DFT results

r²SCAN gives ordered PbHf0.5Ti0.5O3 (P4/mmm, no. 123) a hole effective mass mh* harmonically averaged over directions of 0.466 m_e.

LDA predicts that ordered MoSe1.5Te0.5 (P3m1, no. 156) (ε_biax = -1% in the (0001) plane) has a hole effective mass mh* harmonically averaged over directions of 1.146 m_e.

GGA-PBE gives ordered Ga0.25Al0.75As (Cm, no. 8) (shear strain of +4.5% between the [001] and [010] directions) a hole effective mass mh* harmonically averaged over directions of 0.229 m_e.

PW91 gives CrInO3 (Pna21, no. 33) (ε_biax = +0.8% in the (100) plane) a hole effective mass mh* harmonically averaged over directions of 2.337 m_e and a highest spin moment of any atom of 2.774 μ_B. Experiment gives CrInO3 (Pnma) an ordered moment of 2.5 μB (for Cr, at 1.5 K, by neutron diffraction, on a polycrystal).

r²SCAN+D3(BJ) gives Mg2GeO4 (P-3m1, no. 164) (uniaxial strain ε = +1.6% along [11-20]) a hole effective mass mh* harmonically averaged over directions of 6.917 m_e.

AM05 gives PbSi4C5 (I-4, no. 82) a hole effective mass mh* harmonically averaged over directions of 0.487 m_e.

GGA-PBE predicts that GaScO3 (R3c, no. 161) (lattice parameters set to ScAlO3 values) has a hole effective mass mh* harmonically averaged over directions of 1.998 m_e.

RPBE predicts that AlGa5P6 (Pm, no. 6) has a hole effective mass mh* harmonically averaged over directions of 0.245 m_e.

GLLB-SC gives Pb2ZnSe3 (P3m1) a hole effective mass mh* harmonically averaged over directions of 0.602 m_e.

GGA-PBE gives Cs4BiNbI12 (R-3m) (remark: doubtful) a hole effective mass mh* harmonically averaged over directions of 1.335 m_e.

RPBE predicts that Nb2LuLaO8 (I-4, no. 82) (remark: doubtful) has a hole effective mass mh* harmonically averaged over directions of 2.229 m_e.

r²SCAN gives ordered Sc0.625Al0.375N (R-3m, no. 166) (at a pressure of 4 GPa) a hole effective mass mh* harmonically averaged over directions of 0.446 m_e.